DFT results

orthorhombic GeS (space group Pnma), sheet, 2 layers by rSCAN -> computed minimum direct band gap 1.678 eV; vs observed: bulk GeS (Pnma): smallest direct gap = 1.59 eV (single crystal, 295 K, photoreflectance)
orthorhombic Al3P2As (space group Imm2), V(Al)× (next to 2 As and 2 P), 30 atoms/cell by MS2 -> computed largest E_g near the Fermi energy 1.345 eV, computed ε(lowest unoccupied) − ε(highest occupied) 0.000 eV
cubic TaNiSi (space group F-43m), V(Ta)×, 24 atoms/cell by DFT-PBEsol -> average outward movement of the atoms coordinating the defect site 0.040 angstrom, max. displacement of host atoms 0.085 angstrom
orthorhombic NaLi2N3O6 (space group Imm2) by DFT-PBEsol -> average high-frequency dielectric constant 2.590, orientationally averaged refractive index in the long-wavelength limit 1.609